At the GGA-PBEsol level, Pt2Si2Th (I4/mmm) shows an average volume per atom of 17.6 Å³ per atom.
At the GFN1-xTB (tight binding) level, GeSn (P-6m2) ((11-20) biaxial strain, ε = +1%) shows an average volume per atom of 28.6 Å³ per atom.
At the GGA-PBE level, KLaO6Zr2 (P4/mmm) shows an average volume per atom of 14.3 Å³ per atom.
In the lab, unstrained H5K3Zn (I4/mcm) shows a volume of 17.83 Å³/atom (diffraction). According to GGA-PBEsol, H5K3Zn (I4/mcm) ((001) biaxial strain, ε = +1.5%) has an average volume per atom of 16.8 Å³ per atom.
At the CHGNet 0.3.0 (machine-learned potential) level, Cd4ClIP6 (C2) shows an average volume per atom of 24.3 Å³ per atom.
When HfN (Fm-3m) at ambient pressure is measured, the volume is 11.53 Å³/atom (diffraction). At the CHGNet 0.3.0 (machine-learned potential) level, rocksalt HfN (external pressure of 8 GPa) shows an average volume per atom of 11.3 Å³ per atom.
Experimentally, LuS (Fm-3m) has a volume of 18.82 Å³/atom (diffraction). At the GGA-PBE level, LuS (F-43m) shows an average volume per atom of 26.5 Å³ per atom.
At the rev-vdW-DF2 level, B2 AlSc shows an average volume per atom of 19.1 Å³ per atom.
At the PBE+D3(BJ) level, TlGaS2 (P3m1) shows an average volume per atom of 24.1 Å³ per atom.
At the GGA-PBEsol level, NbP (F-43m) shows an average volume per atom of 21.1 Å³ per atom.
According to GGA-PBE, CN4TaW4 (P-6m2) ((0001) biaxial strain, ε = +1%) has an average volume per atom of 10.7 Å³ per atom.
At the r²SCAN level, Al2Ga (P-3m1) shows an average volume per atom of 16.4 Å³ per atom.
According to rSCAN, Au3Cu4PdSn4 (Amm2) has an average volume per atom of 17.7 Å³ per atom.
According to r²SCAN, BaCa2Ti3O9 (Cmmm) (at 3 GPa) has an average volume per atom of 11.7 Å³ per atom.
At the PBE+U level, KAg7Mn2O6 (C2/m) shows an average volume per atom of 15.7 Å³ per atom.
According to PET-MAD-S 1.6 (machine-learned potential), TiW (Cmmm) (uniaxial [010] strain of -1.5%) has an average volume per atom of 16.1 Å³ per atom.
At the GGA-PBE level, MoO9W2 (Cmmm) ((001) biaxial strain, ε = +0.5%) shows an average volume per atom of 15.5 Å³ per atom.
According to SevenNet-l3i5 (machine-learned potential), Mg2SSn2Te3 (Pmmm) has an average volume per atom of 27.5 Å³ per atom.
According to PET-OMAD-S (machine-learned potential), IrRh (P4/mmm) ((001) biaxial strain, ε = -2.25%) has an average volume per atom of 13.4 Å³ per atom.
At the r2SCAN+D3(BJ) level, AlB7P8 (Pmm2) shows an average volume per atom of 16.9 Å³ per atom.
At the MACE-MPA-0 (machine-learned potential) level, CoFe2Ni (P4/mmm) shows an average volume per atom of 11.5 Å³ per atom.
According to SevenNet-l3i5 (machine-learned potential), HfNbO6Pb2 (P4/mmm) has an average volume per atom of 14.2 Å³ per atom.
At the PBE+U level, CoZrNb2O8 (P2) shows an average volume per atom of 12.1 Å³ per atom.
According to PET-MAD-S 1.6 (machine-learned potential), PbS2Zn (Pmmn) has an average volume per atom of 21.5 Å³ per atom.
At the GGA-PBEsol level, AlFe3H (Pm-3m) shows an average volume per atom of 9.6 Å³ per atom.
At the Stillinger-Weber (force field) level, Cd4S3Se (Pmm2) (-0.8% biaxial strain in the (001) plane) shows an average volume per atom of 25.3 Å³ per atom.
At the GGA-PBE level, CsH4Rb3 (Pm-3m) (uniaxial [110] strain of +0.75%) shows an average volume per atom of 29.1 Å³ per atom.
At the PET-OMat-S (machine-learned potential) level, AlAs4Ga3 (Pm) shows an average volume per atom of 23.7 Å³ per atom.
At the r²SCAN level, CuO6Pb2Tl2 (I4/mmm) shows an average volume per atom of 14.9 Å³ per atom.
At the PET-OMat-S (machine-learned potential) level, LuYOsMg (F-43m) (-0.8% uniaxial strain along [110]) shows an average volume per atom of 21.5 Å³ per atom.
At the MACE-MPA-0+D3(BJ) (machine-learned potential) level, Cs2PbSnBr6 (Fm-3m) (+1.6% uniaxial strain along [001]) shows an average volume per atom of 41.2 Å³ per atom.
At the PET-OMAD-S+D3(BJ) (machine-learned potential) level, S7TeW4 (P3m1) (uniaxial [11-20] strain of +1.5%) shows an average volume per atom of 17.4 Å³ per atom.